L12 TaIr3 (Pm-3m): calculated and measured properties

Lattice constant a. Calculations give 3.923 Å with PBE, 3.885 Å with PBEsol and 3.898 Å with r2SCAN. In the lab it is 3.889 Å (diffraction).

Density. Calculations give 20.84 g/cm³ with PBE, 21.45 g/cm³ with PBEsol and 21.24 g/cm³ with r2SCAN. Experiment gives 20.6 g/cm³ (approximate).

Volume. Calculations give 14.86 Å³/atom with vdW-DF3-opt2, 14.57 Å³/atom with MS2, 15.12 Å³/atom with MACE-MPA-0 (machine-learned potential), 14.85 Å³/atom with rev-vdW-DF2, 14.66 Å³/atom with PBEsol, 14.63 Å³/atom with PET-OMAD-S (machine-learned potential), 14.72 Å³/atom with vdW-DF-cx, 15.16 Å³/atom with SevenNet-0 (machine-learned potential), 14.34 Å³/atom with LDA, 14.28 Å³/atom with SCAN, 15.09 Å³/atom with PBE, 14.7 Å³/atom with TM, 14.81 Å³/atom with r2SCAN and 14.65 Å³/atom with HSE06. Experiment gives 14.67 Å³/atom (diffraction).